{"compound": "Ta2Ti4C3", "space_group": "#156", "method": "r2SCAN", "volumetric mass density [g/cm3]": 8.140, "average nearest-neighbor distance [Å]": 2.137, "a-axis length [Å]": 3.068, "length of lattice vector c [Å]": 14.75, "avg. NN distance at the Ti site (3 neighbors) [Å]": 2.127}
{"compound": "gallium(III) telluride", "space_group": "#109", "method": "PBEsol", "remark": "doubtful", "static k value": 10.9}
{"compound": "MgSn2", "space_group": "R32", "method": "r2SCAN", "polarization-averaged intraband plasma energy [eV]": 7.848, "basal-plane Drude plasma energy ħω_p [eV]": 8.418, "bulk resistivity × MFP, directional mean [10⁻¹⁶ Ω m²]": 9.414, "ρλ perpendicular to the c-axis [10⁻¹⁶ Ω m²]": 8.597, "ρλ along the c-axis [10⁻¹⁶ Ω m²]": 11.62}
{"compound": "CaPdGa2Si", "space_group": "#44", "method": "PET-OMat-S (machine-learned potential)", "incompressibility [GPa]": 73}
{"compound": "ZrAlC2", "space_group": "#123", "method": "r2SCAN", "mean atomic volume [Å^3/atom]": 11.7}
{"compound": "antiperovskite Co3InN", "method": "PBEsol", "ΔE_f [eV atom⁻¹]": -0.13}
{"compound": "Ga2InAsSb2", "space_group": "Imm2", "system": "+1.5% uniaxial strain along [001]", "method": "r2SCAN", "mean atomic volume [Å^3/atom]": 28.9}
{"compound": "NaCd2InSeS3", "space_group": "#8", "method": "PBEsol", "remark": "doubtful", "static k value": 9.0}
{"compound": "TiAs2S6", "space_group": "R3", "method": "rVV10", "mean atomic volume [Å^3/atom]": 24.4}
{"compound": "Be2Zn2TeSe3", "space_group": "#6", "system": "+2% equibiaxial strain in (100)", "method": "r2SCAN", "E(ε) − E(0) [meV per atom]": 7.512, "average in-plane stress (tensile positive) [GPa]": 2.738}
{"compound": "Ni3Sb", "space_group": "#221", "method": "HSE06", "electronic density of states near the Fermi level (within about 0.2 eV) [states/eV per atom]": 0.655, "avg. Fermi velocity v_F [10⁵ m/s]": 4.089}
{"compound": "VBiO5", "space_group": "#15", "system": "+1.5% equibiaxial strain in (001)", "method": "HSE06", "computed direct band gap [eV]": 2.278}
{"compound": "AlBNP", "space_group": "#25", "method": "PBEsol", "wavenumber of the lowest-lying optical phonon at the Brillouin zone centre (negative if imaginary) [1/cm]": 265.0}
{"compound": "Al2TeSe4", "space_group": "#87", "system": "+2% biaxial strain parallel to (001), zero out-of-plane strain", "method": "LDA", "computed energy band gap [eV]": 1.37}
{"compound": "NaSc2BiO6", "space_group": "R3", "system": "at 8 GPa", "method": "r2SCAN", "remark": "without LO-TO splitting", "highest optical phonon frequency at Γ [1/cm]": 692}
{"compound": "Y2Co3Ge", "space_group": "R-3m", "method": "PBEsol", "ΔE_f [eV atom⁻¹]": -0.40}
{"compound": "Pb4CGe3", "space_group": "Amm2", "method": "PET-OMAD-S (machine-learned potential)", "ΔE_f [eV atom⁻¹]": 0.45}
{"compound": "MgZnPt2O6", "space_group": "R3", "method": "r²SCAN+D3(BJ)", "m_h* (harmonic average over directions) [mₑ]": 1.886, "frequency of the highest optical mode at Γ in the computed cell [1/cm]": 653.1, "excess enthalpy over a mechanical mixture of R3c MgPtO3 and R3c ZnPtO3 [meV per atom]": 2.291}
{"compound": "α-beryllium oxide", "system": "-2% equibiaxial strain in (10-10)", "experiment": "unstrained BeO (wurtzite, P63mc): band gap 10.6 eV", "method": "MN12-SX", "computed energy band gap [eV]": 9.88}
{"compound": "VRh2Pt", "space_group": "#123", "method": "PBEsol", "avg. Fermi velocity v_F [10⁵ m/s]": 3.042, "isotropic shear modulus μ (Hill approximation) [GPa]": 164.1, "Young's modulus (Voigt–Reuss–Hill average) [GPa]": 413.8, "C11 [GPa]": 452.4, "C12 [GPa]": 198.4, "C13 [GPa]": 208.7}
{"compound": "MoTa4NbC6", "space_group": "P3m1", "method": "r2SCAN", "volumetric mass density [g/cm3]": 12.38, "average nearest-neighbor distance [Å]": 2.219, "a-axis length [Å]": 3.147, "length of lattice vector c [Å]": 15.39, "avg. NN distance at the Mo site (6 neighbors) [Å]": 2.206}
{"compound": "TaRhNi4", "space_group": "#216", "system": "-0.75% equibiaxial strain in (001)", "method": "BLYP", "computed energy band gap [eV]": 0.00}
{"compound": "FeCd2", "space_group": "Cmcm", "method": "PBEsol", "electronic density of states near the Fermi level (within about 0.2 eV) [states/eV per atom]": 0.517, "spin polarisation near the Fermi level [%]": -38.50, "largest on-site spin moment [Bohr magnetons]": 2.576}
{"compound": "Na3TaSe2S2", "space_group": "#42", "method": "r2SCAN", "static k value": 5.9}
{"compound": "TbAgTe2", "space_group": "#113", "system": "under an applied pressure of 1 GPa", "method": "HSEsol", "remark": "doubtful", "computed energy band gap [eV]": 1.48}
{"compound": "BaCu2In", "space_group": "#51", "method": "HSE12s", "mean atomic volume [Å^3/atom]": 24.8}
{"compound": "ordered LiTe0.25S0.75", "space_group": "#1", "method": "HSE06", "computed energy band gap [eV]": 2.25}
{"compound": "lead dioxide", "space_group": "#62", "experiment": "PbO2 (P42/mnm): volume 13.87 Å³/atom (diffraction)", "method": "PBEsol", "mean atomic volume [Å^3/atom]": 13.4}
{"compound": "KAg2Sb", "space_group": "#225", "method": "PET-OMat-S (machine-learned potential)", "isotropic shear modulus μ (Hill approximation) [GPa]": 4.28, "Young's modulus (Voigt–Reuss–Hill average) [GPa]": 12.36, "C11 [GPa]": 45.96, "C12 [GPa]": 32.96, "C44 [GPa]": 3.21, "Poisson's ratio ν_H in the Hill approximation": 0.445}
{"compound": "Zn2Si2Bi3Sb", "space_group": "#5", "method": "SevenNet-l3i5 (machine-learned potential)", "ΔE_f [eV atom⁻¹]": 0.18}
{"compound": "CdZnSi2P4", "space_group": "I-4", "method": "PET-MAD-S 1.6+D3(BJ) (machine-learned potential)", "wavenumber of the lowest-lying optical phonon at the Brillouin zone centre (negative if imaginary) [1/cm]": 82.21, "direction-averaged lattice contribution to the thermal conductivity at room temperature [W m-1 K-1]": 13.32, "phonon thermal conductivity perpendicular to the c-axis at room temperature [W m-1 K-1]": 13.95, "c-axis lattice thermal conductivity at room temperature [W m-1 K-1]": 12.05, "orientation-averaged phonon thermal conductivity at room temperature for isotopically pure material [W m-1 K-1]": 13.86}
{"compound": "V2Ni", "space_group": "P-3m1", "method": "HSE06", "ΔE_f [eV atom⁻¹]": 0.05}